Calculated properties

[DFT-LDA] Sc2Co2MnRuGe4 in C222 (remark: not the ground state): near-Fermi-level density of states (DOS, window half-width ≈ 0.2 eV) = 0.760 states/eV per atom, spin polarization near EF = -24.82 %, highest spin moment of any atom = 0.709 μB
[DFT (PBEsol)] wurtzite ZnS in P63mc: average volume per atom = 19 Å3/atom; vs expt.: volume 19.81 Å³/atom (diffraction)
[PBEsol+DMFT] NaRhF6 in R-3, No. 148: maximum long-time d-shell magnetic moment in the paramagnetic phase = 1.669 μB, largest instantaneous d-shell magnetic moment = 2.033 μB
[DFT (PBEsol)] SrBa3S4 in P4/mmm, No. 123: lowest ω_opt(Γ) (< 0 if imaginary) = 47.23 1/cm, mean electronic dielectric constant ε∞ = 4.973, lattice thermal conductivity at 300 K, averaged over x, y and z = 4.482 W/m-K, κL (⊥ c, 300 K) = 4.803 W/m-K, c-axis κ_lat at 300 K = 3.840 W/m-K, isotopically pure lattice thermal conductivity κ_pure at 300 K, averaged over x, y and z = 4.500 W/m-K